Calculated properties

DFT-PBE gives In3Al4P5As2 (space group P1, No. 1) a calculated widest gap in the density of states around EF of 1.151 eV and a calculated energy of the lowest unoccupied state relative to the highest occupied state of 1.151 eV.
PBE+D3 gives a selenium substitutional on sulfur (Se_S) (site 2 of 3) in enargite Cu3AsS4 (1 in 16) a calculated widest gap in the density of states around EF of 1.008 eV and a calculated energy of the lowest unoccupied state relative to the highest occupied state of 0.000 eV. Measurements on undoped Cu3AsS4 (Pmn21) find a band gap of 1.24 eV.
HSE06@PBE gives a tellurium substitutional on iodine (Te_I) in Ba2OI2 (space group Ibam, No. 72) (25% Te) a calculated widest gap in the density of states around EF of 2.297 eV, a calculated energy of the lowest unoccupied state relative to the highest occupied state of 0.874 eV, a net μ_spin per cell of 1 Bohr magnetons and a maximum local spin moment of 0.302 Bohr magnetons.
DFT-PBE predicts that a neutral titanium antisite on the silicon site (Ti_Si) in TiSiO4 (space group Cmmm, No. 65) (24-atom cell) has a calculated widest gap in the density of states around EF of 1.337 eV and a calculated energy of the lowest unoccupied state relative to the highest occupied state of 1.337 eV.
mBJ predicts that Zr2GeSiO8 (space group Cmm2, No. 35) has a calculated widest gap in the density of states around EF of 3.917 eV and a calculated energy of the lowest unoccupied state relative to the highest occupied state of 3.917 eV.
hybrid DFT (HSE06) gives indium gallium aluminum nitride (InGa3Al2N6) (space group P-4m2, No. 115) a calculated widest gap in the density of states around EF of 2.510 eV and a calculated energy of the lowest unoccupied state relative to the highest occupied state of 2.510 eV.
DFT-PBEsol predicts that a neutral missing zinc atom (V_Zn) in ordered Mg0.5Zn0.5O (space group P3m1, No. 156) (36-atom cell) has a calculated widest gap in the density of states around EF of 1.935 eV and a calculated energy of the lowest unoccupied state relative to the highest occupied state of 0.000 eV. Measurements on Mg0.5Zn0.5O (alloy, P63mc) find a band gap of 4.5 eV (film).
DFT (LDA) gives WO2 (space group P63/mmc) a calculated widest gap in the density of states around EF of 1.035 eV and a calculated energy of the lowest unoccupied state relative to the highest occupied state of 1.035 eV.